DFT results

rev-vdW-DF2 gives rock-salt strontia an average volume per atom of 17.5 Å^3/atom. In the lab, it shows a volume of 14.99 Å³/atom (diffraction).

r2SCAN gives Sr3Pb5O8 [I4mm] (on the lattice of Ba3Pb5O8) a directionally averaged hole effective mass (harmonic mean) of 2.251 m_e and a median optical transition energy of 5.354 eV.

r2SCAN gives K2SBr3F3 [Fmm2] an average volume per atom of 25.8 Å^3/atom.

LAK predicts that CoAl6Ge2 [P-62m] (P-62m order with 50% unlike pairs) has a calculated VBM–CBM gap of 0.00 eV.